DFT-PBE gives rock-salt MgSe [Fm$\bar{3}$m] a directionally averaged hole effective mass (harmonic mean) of 0.347 m0, a VRH shear modulus G of 41.60 GPa, a VRH Young's modulus of 101.7 GPa, an elastic stiffness c11 of 115.0 GPa and an elastic stiffness c12 of 33.89 GPa. optB86b-vdW predicts that rutile SnO$_{2}$ has a directionally averaged hole effective mass (harmonic mean) of 1.432 m0. DFT-PBEsol gives Cu$_{2}$ICl [P$\bar{4}$m2] a directionally averaged hole effective mass (harmonic mean) of 0.514 m0, a VRH shear modulus G of 13.45 GPa, a VRH Young's modulus of 37.21 GPa, a max. Γ phonon freq. (computed cell) of 212.3 cm-1, a ν$_{VRH}$ of 0.383 and a polycrystalline longitudinal sound velocity of 3.627 km/s. WC gives YScInN$_{3}$ [P3m1] (remark: doubtful) a directionally averaged hole effective mass (harmonic mean) of 0.418 m0. SCAN predicts that rock-salt LiF (remark: doubtful) has a directionally averaged hole effective mass (harmonic mean) of 2.347 m0. GFN1-xTB (tight binding) gives rock-salt AgCl [Fm$\bar{3}$m] (external pressure of 2 GPa) (remark: doubtful) a directionally averaged hole effective mass (harmonic mean) of 0.904 m0. DFT (LDA) gives CsAu [Pm$\bar{3}$m] (under biaxial strain of +2.4% in the (110) plane) a directionally averaged hole effective mass (harmonic mean) of 0.158 m0. DFT-PBEsol gives cubic BAs [F$\bar{4}$3m] (under biaxial strain of +3% in the (001) plane, other dimensions fixed) a directionally averaged hole effective mass (harmonic mean) of 0.215 m0, an energy difference ΔE with respect to the unstrained lattice of 24.83 meV atom⁻¹ and a ⟨σ$_{∥}$⟩ (tension positive) of 9.188 GPa. DFT-PBE predicts that layered lithium cobalt oxide has a directionally averaged hole effective mass (harmonic mean) of 3.955 m0. AM05 gives GaBNP [P3m1] (+3.6% biaxial strain in the (0001) plane, other dimensions held) (remark: doubtful: the gap is so narrow that the bands may be inverted) a directionally averaged hole effective mass (harmonic mean) of 0.369 m0. DFT (LDA) gives rorisite (CaFCl) [P4/nmm] (-1.5% biaxial strain in the (001) plane) (remark: doubtful) a directionally averaged hole effective mass (harmonic mean) of 6.019 m0. PBE+D3(BJ) predicts that Ga$_{3}$BP$_{4}$ [P$\bar{4}$3m] has a directionally averaged hole effective mass (harmonic mean) of 0.313 m0. DFT-PBEsol predicts that CaZn$_{2}$P$_{2}$ [P$\bar{3}$m1] (-1% uniaxial strain parallel to [0001]) has a directionally averaged hole effective mass (harmonic mean) of 0.221 m0, an energy difference ΔE with respect to the unstrained lattice of 0.724 meV atom⁻¹ and a uniaxial stress (tension positive) of -1.163 GPa. DFT-PBE gives gamma-CuI [F$\bar{4}$3m] a directionally averaged hole effective mass (harmonic mean) of 0.426 m0. In the lab, it shows a hole mass of 1.4 m_e (γ). revPBE+D3(BJ) gives Al$_{3}$PSb$_{2}$ [I$\bar{4}$m2] (+3.38% shear deformation between [001] and [100]) a directionally averaged hole effective mass (harmonic mean) of 0.220 m0. DFT-PBEsol gives rock-salt SrO [Fm$\bar{3}$m] (under biaxial strain of +1.5% in the (001) plane) a directionally averaged hole effective mass (harmonic mean) of 0.836 m0, an energy difference ΔE with respect to the unstrained lattice of 4.452 meV atom⁻¹ and a ⟨σ$_{∥}$⟩ (tension positive) of 2.796 GPa. revTPSS gives zinc-blende CdS [F$\bar{4}$3m] a directionally averaged hole effective mass (harmonic mean) of 0.309 m0. When CdS (wurtzite, zincblende) is measured, the hole mass is 0.8 m_e (300 K). DFT (LDA) gives Nowotny–Juza LiZnAs a directionally averaged hole effective mass (harmonic mean) of 0.122 m0. PBE+D3(BJ) predicts that CaF2 [Fm-3m] (at 8 GPa) has a directionally averaged hole effective mass (harmonic mean) of 1.832 m0. DFT-PBEsol predicts that KLi$_{2}$Sb [Fm$\bar{3}$m] has a directionally averaged hole effective mass (harmonic mean) of 0.228 m0, a VRH shear modulus G of 16.15 GPa, a VRH Young's modulus of 40.27 GPa, an elastic stiffness c11 of 58.98 GPa and an elastic stiffness c12 of 10.26 GPa. DFT (LDA) gives Na$_{2}$BrCl [P4/mmm] a directionally averaged hole effective mass (harmonic mean) of 1.029 m0. PBE+D3(BJ) gives zinc-blende BP (under biaxial strain of -1.5% in the (111) plane) a directionally averaged hole effective mass (harmonic mean) of 0.292 m0, an energy difference ΔE with respect to the unstrained lattice of 7.559 meV atom⁻¹ and a ⟨σ$_{∥}$⟩ (tension positive) of -7.120 GPa. DFT-PBEsol gives GaScAl$_{2}$N$_{4}$ [R$\bar{3}$m] a directionally averaged hole effective mass (harmonic mean) of 0.696 m0. DFT-r2SCAN predicts that wurtzite ZnS (under biaxial strain of -3% in the (0001) plane, other dimensions fixed) has a directionally averaged hole effective mass (harmonic mean) of 0.483 m0, an energy difference ΔE with respect to the unstrained lattice of 22.55 meV atom⁻¹ and a ⟨σ$_{∥}$⟩ (tension positive) of -6.282 GPa. As measured, unstrained ZnS (P63mc) has a hole mass of 0.49 m_e (in the basal plane, top). PBEsol+D3 predicts that rock-salt CaSe [Fm-3m] (at 4 GPa) has a directionally averaged hole effective mass (harmonic mean) of 0.350 m0. r2SCAN+D3(BJ) predicts that GeC [R$\bar{3}$m] (+3% uniaxial strain parallel to [1$\bar{1}$00]) has a directionally averaged hole effective mass (harmonic mean) of 0.286 m0. RPBE predicts that ZB GaAs (external pressure of 6 GPa) has a directionally averaged hole effective mass (harmonic mean) of 0.129 m0. Experimentally, GaAs (F-43m) at ambient pressure has a hole mass of 0.5 m_e (averaged). LDA (VWN) predicts that LuYO$_{3}$ [P3m1] has a directionally averaged hole effective mass (harmonic mean) of 0.847 m0. DFT-r2SCAN gives Li$_{6}$BiSb [Pmmn] (superlattice with a 2 + 2 repeat) a directionally averaged hole effective mass (harmonic mean) of 0.281 m0. PBE+D3(BJ) predicts that antifluorite K$_{2}$Te (remark: doubtful) has a directionally averaged hole effective mass (harmonic mean) of 7.666 m0. GLLB-SC predicts that CdZnS$_{2}$ [P$\bar{4}$m2] has a directionally averaged hole effective mass (harmonic mean) of 0.402 m0. DFT-PBE predicts that CaCN$_{2}$ [R$\bar{3}$m] has a directionally averaged hole effective mass (harmonic mean) of 0.874 m0.